DFT results

formula; symmetry; case; method; remark; calculated lowest direct bandgap [eV]; experiment
Ba3Ti2ZrO9; Cmmm; -0.8% biaxial strain in the (001) plane; revTPSS; -; 2.263; -
Ga₇P₅As₂; R3m; +3% biaxial strain in the (10-10) plane, other dimensions held; DFT-HSE06; -; 1.290; -
Ga₂Te₂ClI; -; ultrathin sheet, +3% biaxial strain in its plane; PW91; -; 1.590; -
zinc blende AlSb; -; +0.5% uniaxial strain along [111]; GW (G₀W₀@PBE); -; 2.239; unstrained AlSb (F-43m): smallest direct gap 2.3 eV
W2SeTe3; -; sheet, +3% uniaxial strain in its plane, at right angles to a shortest lattice vector; HSE06@PBE; -; 1.531; -
MgSeO₄; Cmcm; -; PBEsol+D3(BJ); -; 2.478; -
GeIn3SbS7; P3m1; -; rVV10; -; 0.857; -
InGaS₂; P6₃mc; on the lattice of InGaSe2; HSE06@PBE; -; 1.168; -
Cd₂ZnSSe₂; Cm; -; HSE06@PBE; doubtful: the k-mesh, or the interpolation on it, may be too coarse; 1.654; -
ZrSiO₄; Cmmm; -; MS2; -; 1.755; -
Ca₄PSbO; I4mm; +1.6% biaxial strain in the (001) plane; PBE+D3(BJ); -; 1.364; -
NaCl-type BaS; -; -1% uniaxial strain along [110]; B3LYP; -; 3.719; unstrained BaS (NaCl type, Fm-3m): smallest direct gap 3.94 eV (single crystal, 2 K, direct gap at X point)
In₂GaAl₃N₆; Cm; -; HSE06@PBE; -; 2.650; -
TiO₂; Fd-3m; -; DFT-PBEsol; -; 3.310; TiO2 (anatase, I41/amd): smallest direct gap 3.5 eV
CsAlSe2; Fd-3m; -; DFT-PBE; -; 0.436; -
MoSeTe; P-6m2; +2% biaxial strain in the (0001) plane, other dimensions held; HSE06@PBE; -; 0.930; -